GaAs [P42/mnm, no. 136] was studied in GW (G₀W₀@HSE06), where its computed minimum direct band gap equals 1.695 eV. When GaAs (F-43m) is measured, the band gap is 1.42 eV (298 K, direct). TaNbCo [Fmmm, no. 69] was studied in r2SCAN+rVV10, where its formation enthalpy equals -0.15 eV per atom. Within PBEsol, ZrTi2TaGe2 [P4mm, no. 99] is found to have a minimum optical phonon frequency ω_min at the Γ point (imaginary modes negative) of 103.0 cm-1, a 300 K lattice-scattering resistivity in the basal plane of 25.64 μΩ-cm, a phonon contribution to the c-axis resistivity at 300 K of 65.06 μΩ-cm, an e-ph coupling constant of 0.363 and an electron mean free path at 300 K of 4.466 nm. Within BEEF-vdW, Mg4IrCu [I422] is found to have a product of resistivity and electron mean free path along the c direction of 50.87 10⁻¹⁶ Ω m². Sc3In3Ga2N8 [P2/m, no. 10] (+1.2% biaxial strain in the (010) plane) was studied in PBEsol, where its computed electronic band gap equals 1.16 eV. Within r2SCAN, Hg5S2Se2Te [Imm2, no. 44] (remark: without LO-TO splitting) is found to have a maximum zone-center phonon frequency (no LO-TO splitting) of 234 cm-1. Within r2SCAN, Mg2SSe [I-42d, no. 122] is found to have a minimum optical phonon frequency ω_min at the Γ point (imaginary modes negative) of 97.45 cm-1, a directionally averaged lattice thermal conductivity κL at 300 K of 14.19 W/(m K), a 300 K lattice thermal conductivity (LTC) transverse to the c axis of 14.11 W/(m K), a κL,c(300 K) of 14.35 W/(m K) and a Tr(κL)/3 at 300 K with zero isotopic mass variance of 14.94 W/(m K). SiO2 [P6322] was studied in WC, where its V/N equals 15.1 Å³ per atom. As measured, SiO2 (P3221) has a volume of 12.56 Å³/atom (diffraction). Within PBEsol, VCu4 [C2/m] (remark: not the ground state) is found to have a bulk elastic modulus of 166 GPa. Within DSH+SOC, PbLaAgSeTe2 [Cmcm, no. 63] is found to have a computed electronic band gap of 1.26 eV. LuTi2AlGa3 [Fmm2] was studied in HSE06, where its computed electronic band gap equals 0.00 eV. Within rSCAN, Hf2CTe [R-3m, no. 166] (remark: doubtful: it includes the strain energy of another functional's geometry) is found to have a formation enthalpy of -0.92 eV per atom. Within PBEsol, NiAs-type TiAs is found to have a N(E) within ~0.2 eV of EF of 0.793 states/eV per atom, an average vF of 3.039 10⁵ m/s, a polarization-averaged intraband plasma energy of 3.433 eV, an unscreened plasma energy in the basal plane of 2.984 eV, a Drude plasma frequency for light polarized along c of 4.189 eV and a bulk resistivity × MFP, directional mean of 13.16 10⁻¹⁶ Ω m². InGa3Te3Se [P3m1] (-0.75% biaxial strain in the (0001) plane) was studied in rVV10, where its V/N equals 31.2 Å³ per atom. RbSrAs [P4/nmm, no. 129] was studied in PBEsol, where its minimum optical phonon frequency ω_min at the Γ point (imaginary modes negative) equals 27.08 cm-1. Ti2VAlC2 [P3m1, no. 156] was studied in MACE-MPA-0 (machine-learned potential), where its minimum optical phonon frequency ω_min at the Γ point (imaginary modes negative) equals 72.13 cm-1.